Q: What does HSE06 give for Y3AsS3 (Cm) (on the lattice of In3AsS3)?
A: The computed electronic band gap is 2.3 eV.

Task: estimate the TM result for SnPt2SSe5 (#156) (biaxial ε_∥ = +1%, (0001) plane).
Answer: computed electronic band gap 0.0 eV

Task: estimate the v2-sregTM result for Ti2W3Ni intermetallic (#5) (8 GPa).
Answer: computed electronic band gap 0.0 eV

Q: What does r2SCAN give for wurtzite MnS (up-down-up-down spin configuration)?
A: The computed electronic band gap is 2.0 eV.

Task: estimate the HSE06 result for the potassium rhodium sulfide KRhS2 (#160).
Answer: computed electronic band gap 2.2 eV

Q: What does WC give for the magnesium vanadium oxide Mg2V3O8 (#12) (biaxial ε_∥ = -3%, (001) plane)?
A: The computed electronic band gap is 0.0 eV.

Q: What does WC give for CuZr intermetallic (#8)?
A: The computed electronic band gap is 0.0 eV.

Task: estimate the PBEsol result for post-aragonite CaCO3.
Answer: computed electronic band gap 4.2 eV

Q: What does HSE06 give for the potassium indium selenide KInSe2 (#166)?
A: The computed electronic band gap is 2.0 eV.
Experiment gives KInSe2 (C2/c) an optical gap of 2.71 eV (at an unstated temperature, from a Tauc plot of absorption, on a film).

Q: What does HSE06 give for Hf2SiGeO8 (#51) (remark: doubtful: two programs disagree under PBEsol)?
A: The computed electronic band gap is 3.5 eV.

Q: What does HSE06 give for LuGaB2O6 (#148) (biaxial ε_∥ = -1.5%, (0001) plane)?
A: The computed electronic band gap is 6.9 eV.

Task: estimate the PBEsol result for the magnesium lanthanum silver silicide MgLaAgSi2 (#119).
Answer: computed electronic band gap 0.0 eV

Q: What does PBEsol give for CrCoAl intermetallic (#107)?
A: The computed electronic band gap is 0.0 eV.

Task: estimate the HSE06 result for the chromium arsenide CrAs2 (#12).
Answer: computed electronic band gap 0.0 eV

Task: estimate the optB88-vdW result for SrMg2Au2Sn2 intermetallic (#166).
Answer: computed electronic band gap 0.0 eV

Q: What does PBE0 give for C8H8N18O8 (#2) (biaxial ε_∥ = +1%, (001) plane)?
A: The computed electronic band gap is 3.7 eV.

Q: What does rVV10 give for ScOI (#59)?
A: The computed electronic band gap is 1.8 eV.

Q: What does HSE06 give for Fe3Co4Sn2 (P-3m1)?
A: The computed electronic band gap is 0.0 eV.

Task: estimate the rVV10 result for Cr2Pd2AgAu3 intermetallic (#69).
Answer: computed electronic band gap 0.0 eV

Task: estimate the PBEsol result for Mg3ZnPb2S4Se2 (#1).
Answer: computed electronic band gap 1.8 eV

Task: estimate the TASK result for Bi2Si3O9 (#176).
Answer: computed electronic band gap 5.5 eV

Task: estimate the HSEsol result for La2BiSbO6 (#146) (with the lattice vectors of Y2BiSbO6).
Answer: computed electronic band gap 3.8 eV

Task: estimate the WC result for Cd3PbS3Se (#123).
Answer: computed electronic band gap 0.0 eV

Q: What does HSE06 give for SnGeTe3 (#162) ((0001)-plane biaxial strain: -3%, cell clamped out of plane)?
A: The computed electronic band gap is 0.0 eV.

Q: What does HSE06 give for In2SnGeSe4 (#10)?
A: The computed electronic band gap is 0.0 eV.

Task: estimate the PBEsol result for the nickel silver tin antimonide Ni3AgSn2Sb (#8) (biaxial ε_∥ = -1.5%, (100) plane).
Answer: computed electronic band gap 0.0 eV

Task: estimate the RS-DDH result for AcInOTe2 (#129).
Answer: computed electronic band gap 1.0 eV

Task: estimate the HISS result for the cerium nickel silicide CeNiSi (#109).
Answer: computed electronic band gap 0.0 eV

Task: estimate the vdW-DF-cx result for Ga4AlAs3Sb2 (#44) (biaxial ε_∥ = -0.75%, (100) plane).
Answer: computed electronic band gap 0.3 eV

Q: What does LDA give for Sn2GeMgSe4 (Pm)?
A: The computed electronic band gap is 0.0 eV.

Task: estimate the SOGGA11 result for C6H2Br2N2O (#19).
Answer: computed electronic band gap 2.0 eV

Q: What does HSE06 give for Cd2SnSe3S (#8) (+3.6% uniaxial deformation along [001], cell otherwise fixed)?
A: The computed electronic band gap is 2.1 eV.